| Compound | Space group | Method | Result | measured |
|---|---|---|---|---|
| NiFeP2S2 | No. 4 | DFT (PBE) | magnetic moment 0.00 μB/atom | - |
| Ca3Bi | Pm-3m | DFT (PBE) | magnetic moment 0.00 μB/atom | - |
| Ba2SiTeS3 | No. 62 | HSEsol | volume 28.5 Å³/atom | - |
| MoP3S2 | No. 10 | r2SCAN+rVV10 | density 3.47 g/cm³; energy above competing phases 53 meV/atom; cohesive energy 4.24 eV/atom | - |
| MnCrO4 | No. 13 | r2SCAN+U | density 5.10 g/cm³; energy above competing phases 46 meV/atom; states at Fermi level 0.10 per eV per atom | - |
| CrTaO4 | P2/c | r2SCAN meta-GGA | largest atomic moment 2.42 μB; magnetisation 0.00 T; lead of parallel spins over the best other order -1.3 meV per magnetic atom | - |
| RbHgP | No. 194 | HSEsol | density 6.06 g/cm³; energy above competing phases 16 meV/atom | - |
| MgZrPt2Sb2 | No. 115 | HSE06 hybrid DFT | theoretical least direct gap 0.44 eV | - |
| CsCl-type YTl | No. 221 | r2SCAN meta-GGA | volume 27.0 Å³/atom | volume = 26.39 Å³/atom (diffraction) |
| HfZrTi2Al2 | No. 187 | r2SCAN meta-GGA | volume 18.3 Å³/atom | - |
| AgRuF6 | R-3 | DFT (PBE) | volume 17.1 Å³/atom | - |
| CuMnWCl6 | No. 143 | r2SCAN+U | energy above competing phases 26 meV/atom | - |